First-principles data

r2SCAN predicts that ZnCu4Ni4 in I4/mmm, tetragonal has a mean Bader charge on nickel atoms of -0.06 e, a mean Bader charge on copper atoms of -0.01 e and a mean Bader charge on zinc atoms of 0.28 e.
r2SCAN predicts that Al2CoSc in Cmcm, orthorhombic has a magnitude of the Co quadrupole coupling constant of 15.0 MHz, a Co NQR frequency ν_NQR (highest line) of 3.03 MHz, a V_zz at the Al nucleus of 2.06 ×10²¹ V/m², an aluminum electric field gradient (EFG) asymmetry parameter of 0.18, a magnitude of the Al quadrupole coupling constant of 7.31 MHz and an Al NQR frequency ν_NQR (highest line) of 2.18 MHz.
r2SCAN+U+rVV10 gives KTl2TiCl6 in P-1 a formation energy from the elements of -1.69 eV per atom.
r2SCAN predicts that Eu2Pt4AlSi3 in P-4m2 has a Eu 5d PDOS per atom integrated over occupied states of 1.9, a centre of gravity of the occupied Eu 5d states with respect to the Fermi energy of -3.43 eV, a Eu 4f PDOS per atom integrated over occupied states of 6.7, a centre of gravity of the occupied Eu 4f states with respect to the Fermi energy of -0.32 eV, a Pt 5d PDOS per atom integrated over occupied states of 9.0 and a centre of gravity of the occupied Pt 5d states with respect to the Fermi energy of -4.16 eV.
r2SCAN+rVV10 gives NiCoS4 in P2/m a formation energy from the elements of -0.39 eV per atom.
r2SCAN+rVV10 gives C9H5ClN2O2 in P-1, triclinic an effective mass m_n* for electrons 11° away from the c axis of 8.1 mₑ, an effective mass m_n* for electrons 23° away from [110] of 23 mₑ and an effective mass m_n* for electrons 11° away from [1−10] of 41 mₑ.
r2SCAN gives CsCl-type TlSm a distance between the nearest samarium and thallium atoms of 3.32 Å.
r2SCAN gives SnAuSc in P6_3mc, hexagonal an atomic volume of 21.5 Å³ per atom. In experiments on SnAuSc (F-43m), the volume is 22.04 Å³/atom (diffraction).
r2SCAN gives SnMgCa in P4/nmm, tetragonal a B_0 of 43 GPa.
r2SCAN predicts that Fe6Ti5Hf in Cmmm, orthorhombic has a N(E_F) with SOC of 0.17 per eV per atom and an E_coh (SOC) of 4.93 eV per atom.
r2SCAN predicts that Sc6P2O in P2_1/c, monoclinic has a mean Bader charge on scandium atoms of 1.04 e, a mean Bader charge on phosphorus atoms of -2.34 e and a mean Bader charge on oxygen atoms of -1.53 e.
r2SCAN gives Ni2Sc2Ca in P4/mbm, tetragonal an unscreened free-electron (Drude) plasma energy of 3.31 eV, a minimum principal-axis bare plasma energy ħω_p,min of 3.25 eV, a first (lowest) plasmon energy of 12.25 eV, a localized surface plasmon resonance quality factor −ε_1/ε_2 at 633 nm of 0.02, a solar absorptance α_s (opaque) of 44 % and a T_vis of a 10 nm film of 30 %.